Simulation summary

crystal & space group & case & measured & theory & result \\
\hline
B1 aluminum nitride & - & (1 1 0) slab, 8.6 Å film & AlN (P63mc): ionisation energy 9.5 eV (air-exposed epitaxial film, unchanged after sputter and anneal, synchrotron ARUPS) & SCAN & ionization potential 4.75 eV \\
tetragonal lead titanate & - & titanium-site bismuth (Bi$_\text{Ti}$), 25% Bi & - & r2SCANh & calculated widest gap near the Fermi level 1.901 eV; calculated gap between filled and empty levels 1.101 eV; net spin moment of the cell 1 μB; largest spin moment on one atom 0.222 μB \\
iron platinum (FePt) & - & (110)-oriented film, about 8 Å thick & - & DFT-PBE & work function 4.96 eV \\
aluminium trichloride & - & neutral Al vacancy (VAl) in a sheet, 32-atom cell, Al-rich & - & DFT-PBEsol & defect formation energy 8.36 eV \\
ordered In$_{0.5}$GaAl$_{0.5}$O$_{3}$ & R3 & neutral oxygen-site vacancy (V$_\text{O}$) (site 1 of 2), 40-atom cell & - & DFT-PBEsol & mean outward shift of the defect site's first shell of neighbours -0.076 Å; largest shift of a host atom 0.478 Å \\
AlB2-type yttrium diboride & - & neutral boron interstitial (B$_\text{i}$), under -1% of biaxial strain in the (0001) plane, 36-atom cell, Y-rich & - & PET-OMat-S (machine-learned potential) & defect formation energy 3.07 eV \\
EuO$_{2}$Sr & P4/mmm & - & - & DFT-PBE & net moment 1.75 μB per atom \\
indium antimonide-I & - & (1 1 0) slab, 11.4 Å film & - & SevenNet-0 (machine-learned potential) & surface energy 0.32 J/m² \\
Ag$_{3}$Pd & Pm-3m & - & - & PET-OMat-S (machine-learned potential) & energy of formation -0.07 eV per atom \\
hexagonal barium titanium sulfide & P6$_{3}$/mmc & - & volume 22.92 Å³/atom (diffraction) & DFT-PBEsol & volume 22.0 Å³ per atom \\
ordered BaHf$_{0.75}$Zr$_{0.25}$S$_{3}$ & P-1 & - & - & DFT-PBEsol & hole mass (harmonic mean over directions) 0.337 m_e; energy of mixing from BaZrS3 and BaHfS3 in the Pnma structure -0.062 meV/atom \\
MgCdTe2 & R3m & Au substituting for Mg, under +0.75% of biaxial strain in the (0001) plane ({111} on the underlying cubic axes), 1 in 7 & - & DFT-PBEsol & lattice constant a 4.613 Å; lattice constant c 22.05 Å; mean distance from the doped site to its 4 nearest neighbours 2.719 Å; change in volume per atom -0.659 % \\